Computed values

Compound	Symmetry	System	Functional	Remark	Result	observed
Cd₃Sc₂SiO₈	Cm, No. 8	-	DFT-PBE	-	formation enthalpy -2.1 eV atom⁻¹	-
HfMgZn4	Pmma	+1.5% biaxial strain in the (001) plane	PET-MAD-S 1.6 (machine-learned potential)	-	cell volume per atom 16 Å³/atom	-
Ti2GaC MAX phase	P63/mmc	-	DFT-PBEsol	-	a 3.045 Å; c 13.29 Å; density 5.521 g/cc; mean nearest-neighbour (NN) spacing 2.271 Å	a = 3.07, c = 13.52 Å (MAX phase)
BiCoS3	P4mm	-1% uniaxial strain along [001]	DFT-PBE	-	electronic DOS in a window of about ±0.2 eV centered on the Fermi energy 0.805 states/eV per atom	-
CrFe3Si4	R3	-	DFT-PBE	-	magnetization M 0.2 μB per atom	-
CSi₃	P3m1, No. 156	-1.2% uniaxial strain along [0001]	PET-OMAD-S (machine-learned potential)	-	cell volume per atom 14 Å³/atom	-
Hf₂Ti₃N₅	I4/mmm, No. 139	-	DFT-PBEsol	-	cell volume per atom 10 Å³/atom	-
WHfO₄	P4̄2₁m, No. 113	-	r2SCAN+rVV10	-	electronic DOS in a window of about ±0.4 eV centered on the Fermi energy 0.319 states/eV per atom	-
Sr₂TiRuO₆	P4/mmm, No. 123	+1.2% biaxial strain in the (100) plane	PET-OMat-S (machine-learned potential)	-	cell volume per atom 13 Å³/atom	-
CuCr₄AlTe₈	F4̄3m, No. 216	-	DFT-PBE	-	a 11.38 Å; density 5.953 g/cc; mean nearest-neighbour (NN) spacing 2.664 Å; smallest first-neighbour distance of copper 2.624 Å; longest Cu bond length in the first coordination shell 2.624 Å	-
B2 MnNi	Pm-3m	-	DFT-PBEsol	-	cell volume per atom 12 Å³/atom	volume 13.23 Å³/atom (diffraction)
Ba2CeCrS6	P4/mmm	-	DFT-PBEsol	-	cell volume per atom 25 Å³/atom	-
TiWAl₄	F222, No. 22	-	EAM (force field)	-	cell volume per atom 17 Å³/atom	-
HfZr₂C₃	I4/mmm, No. 139	-	MACE-MPA-0 (machine-learned potential)	-	cell volume per atom 13 Å³/atom	-
Zn3CdS2SeTe	Cm	+0.5% biaxial strain in the (001) plane	PET-OMAD-S (machine-learned potential)	-	cell volume per atom 24 Å³/atom	-
Co₃Ni₂Si₁₀	Immm, No. 71	+2.4% uniaxial strain along [100]	MS2	-	calculated band-gap energy 0.0 eV	-
Sn₂GeSi	Pmm2, No. 25	+3% biaxial strain in the (001) plane	GFN1-xTB (tight binding)	-	elastic strain energy 11.12 meV atom⁻¹; mean in-plane stress σ∥ (positive = tensile) 2.092 GPa	-
Ge₃Si₃N₈	C2, No. 5	-1.5% uniaxial strain along [001]	DFT-PBEsol	-	calculated band-gap energy 2.8 eV	-
Hf₄ZrN₅	R3̄m, No. 166	-	DFT-PBEsol	-	formation enthalpy -2.0 eV atom⁻¹	-
Co₄HfZrSi₄	C2/m, No. 12	-0.75% uniaxial strain along [001]	DFT-PBE	-	longest Si bond length in the first coordination shell 2.344 Å; mean ε_trans 0.215 %	-
RbCuMnS2	I-4m2	+1% biaxial strain in the (100) plane	DFT-PBEsol	-	cell volume per atom 20 Å³/atom	-
SrZr₃O₆	P4/mmm, No. 123	-	MACE-MPA-0 (machine-learned potential)	-	formation enthalpy -2.8 eV atom⁻¹	-
CoNiSi₂	Pmm2, No. 25	+1.5% shear strain between [001] and [010]	DFT-PBE	-	magnetization M 0.1 μB per atom	-
NaBiO₂	R3̄m, No. 166	-	DFT (LDA)	-	formation enthalpy -1.6 eV atom⁻¹	-
Sn2HfSiO8	Cmm2	-	DFT-PBE	doubtful: it includes the strain energy of another functional's geometry	formation enthalpy -2.3 eV atom⁻¹	-
Al₄P₂AsSb	R3m, No. 160	-	r2SCAN+SOC	-	calculated smallest direct gap 0.952 eV	-
AuCoO2	R-3m	-	DFT-PBEsol	-	cell volume per atom 11 Å³/atom	-
Co₂Ni₃Al₅	Cmmm, No. 65	-	rev-vdW-DF2	-	electronic DOS in a window of about ±0.2 eV centered on the Fermi energy 0.459 states/eV per atom	-
SnSiO₄	P2₁, No. 4	-	SevenNet-l3i5 (machine-learned potential)	-	cell volume per atom 19 Å³/atom	-
TiSiC₂	P3m1, No. 156	+4.5% uniaxial strain along [1-100], other dimensions held	DFT-PBE	-	calculated band-gap energy 1.0 eV	-
Rb₄NiV₂O₆	C2/m, No. 12	-	DFT (r2SCAN)	-	magnetization M 0.3 μB per atom	-
CdHg₂Te₃	C222, No. 21	-	Stillinger-Weber (force field)	without LO-TO splitting	highest-frequency Γ mode without LO–TO splitting 190 cm-1	-